formula	symmetry	case	method	formation energy [eV/atom]	experiment
AgAu5	C2/m	-	r2SCAN	0.0	-
chromium titanium fluoride (CrTiF6)	I4/mmm	-	r²SCAN+U	-3.3	-
SiO$_2$	I$\bar{4}$2d, #122	-	r²SCAN+rVV10	-3.0	SiO2 (amorphous): formation enthalpy = -903.49 kJ/mol (298.15 K)
CdZn3Se4	Pmn21	-	r²SCAN+rVV10	-0.8	-
In$_2$CuNa$_2$	R$\bar{3}$m, #166	-	r2SCAN	-0.1	-
Ge$_{23}$O$_{48}$P	C2, #5	-	r²SCANh	-1.8	-
Mn2Mo3O8	P63mc	-	HSE06	-2.0	-
AlGa$_3$Zr$_3$	C2/m, #12	-	r²SCAN+rVV10	-0.7	-
SnZn$_7$Ca$_8$O$_{16}$	P1, #1	no spin	r²SCANh	-2.3	-
CoZrSiH	P4/nmm, #129	-	r2SCAN	-0.7	-
Sc5Tl4	P63/mcm	-	r²SCAN+rVV10	-0.4	-
GaZnAgSe$_3$	I$\bar{4}$2d, #122	-	r2SCAN	-0.6	-
Bi$_7$Cu$_{16}$O$_{32}$P	C2, #5	-	r²SCAN+U	-1.0	-
AlZr	Fm$\bar{3}$m, #225	-	r2SCAN	0.0	AlZr (Cmcm): formation enthalpy = -106 kJ/mol (Knudsen effusion)
Er$_3$SbTe$_2$	Immm, #71	-	r2SCAN	-1.4	-
URb$_2$O$_4$	I4/mmm, #139	-	r²SCAN+rVV10	-2.9	formation enthalpy = -452 kcal/mol (298 K, solution-reaction calorimetry)
TiPr$_7$Cs$_{24}$O$_{24}$	Cm, #8	-	r²SCAN0	-2.0	-
MgZr3N4	I4/mmm	-	r²SCAN+rVV10	-1.9	-
GaMgNd	P$\bar{6}$2m, #189	-	r2SCAN	-0.6	-
W$_2$Ta$_3$	I4/mmm, #139	-	r²SCAN+rVV10	-0.1	-
RbYBr4	C2/c	-	r²SCAN+rVV10	-2.1	-
CaSnSe2	I41/amd	-	r2SCAN	-1.4	-
Bi$_2$SnHg	Pmmn, #59	-	r²SCAN+rVV10	0.1	-
Ga$_3$Co$_8$Mn$_4$Si	Pm$\bar{3}$m, #221	-	r2SCAN	-0.3	-